First-principles data

compound & symmetry & case & functional & remark & formation energy per atom [eV/atom] & observed \\
\hline
Zn2Al2S2Se3 & P-3m1 & - & PET-OMAD-S (machine-learned potential) & doubtful: it includes the strain energy of another functional's geometry & -0.73 & - \\
La4AgAuSi4 & Cm & - & r2SCAN & doubtful: it includes the strain energy of another functional's geometry & -0.76 & - \\
V3IrN & Pm-3m & - & PET-OMat-S (machine-learned potential) & - & -0.77 & - \\
CaGeSe$_{2}$O$_{8}$ & R$\bar{3}$m & - & MACE-MPA-0 (machine-learned potential) & - & -1.25 & - \\
Sc$_{2}$AsSbO$_{8}$ & Cmmm & - & PBEsol & - & -2.34 & - \\
LaAu & Pm$\bar{3}$m & - & PET-OMat-S (machine-learned potential) & - & -0.80 & - \\
Li$_{3}$PO$_{4}$ & I$\bar{4}$2m & - & RPA@r2SCAN & doubtful: it includes the strain energy of another functional's geometry & -2.59 & Li3PO4 (Pmn21): formation enthalpy = -2096 kJ/mol (powder, 298.15 K, evaluated thermochemical data) \\
YGaI & P-3m1 & - & rev-vdW-DF2 & - & -1.24 & - \\
V4SnC2Se & P-6m2 & - & LAK & doubtful: it includes the strain energy of another functional's geometry & -0.41 & - \\
CaNiO$_{2}$ & P4/mmm & - & HSE06 & - & -2.08 & - \\
Sr3Bi2O4Te2 & R-3m & - & r2SCAN+D3(BJ) & - & -1.80 & - \\
TaTiCo$_{6}$ & I4mm & - & SevenNet-0 (machine-learned potential) & - & -0.26 & - \\
In$_{2}$Ga$_{2}$PSb$_{3}$ & P4mm & - & HSE06 & doubtful: it includes the strain energy of another functional's geometry & 0.11 & - \\
HfZrSbP & P$\bar{6}$m2 & - & TM & - & -1.15 & - \\
Bi2Mo2O7 & Fd-3m & - & mBEEF & doubtful: it includes the strain energy of another functional's geometry & -1.66 & - \\
TaW2Ti4Mo2 & C2/m & - & HSE06 & doubtful: it includes the strain energy of another functional's geometry & -0.02 & - \\
HfS$_{5}$ & Cmcm & - & LDA & doubtful: it includes the strain energy of another functional's geometry & -0.87 & - \\
Hf$_{2}$Al$_{2}$C & R$\bar{3}$m & - & r2SCAN & - & -0.51 & - \\
Fe$_{2}$Pd$_{8}$Ga & C2/m & - & BEEF-vdW & doubtful: it includes the strain energy of another functional's geometry & -0.17 & - \\
UO$_{3}$ & P6/mmm & - & r2SCAN+rVV10 & - & -3.10 & UO3 (orthorhombic): formation enthalpy = -1223.8 kJ/mol, or -3.171 eV/atom (298 K) \\
Ge$_{2}$HgS$_{2}$Te & P$\bar{3}$m1 & - & HSE06 & doubtful: it includes the strain energy of another functional's geometry & -0.02 & - \\
GeHfS2Te2 & P-3m1 & - & rev-vdW-DF2 & - & -0.51 & - \\
Hf$_{5}$IrGa$_{2}$ & I4/mmm & - & MS-B86bl & - & -0.41 & - \\
TaMo$_{6}$Cr & C2/m & ordered, space group C2/m & r2SCAN+rVV10 & doubtful: it includes the strain energy of another functional's geometry & 0.01 & - \\
Sc$_{2}$FeIn & P4/mmm & - & RPA@PBEsol & doubtful: it includes the strain energy of another functional's geometry & -0.31 & - \\
Ba3BiAs4 & Immm & - & r2SCAN & - & -1.01 & - \\
HfFeIr$_{2}$Co$_{2}$Ga$_{2}$ & P$\bar{4}$m2 & - & PET-OMat-S (machine-learned potential) & doubtful: it relaxed to a cell whose proportions differ from the given one's by over 8% & -0.43 & - \\
MgCd$_{3}$Se$_{2}$Te$_{2}$ & Cmmm & - & r2SCAN & - & -0.64 & - \\
Ni4RhAl5 & P4/mmm & - & HSE06 & doubtful: it includes the strain energy of another functional's geometry & -0.86 & - \\
BaCuSeF & P4/nmm & - & PET-MAD-S 1.6 (machine-learned potential) & - & -2.28 & - \\
Au$_{3}$AsSeS$_{2}$ & Cm & - & PET-OMat-S (machine-learned potential) & doubtful: it includes the strain energy of another functional's geometry & 0.02 & - \\
Pd$_{4}$Au$_{5}$ & C2/m & - & SCAN & - & -0.11 & - \\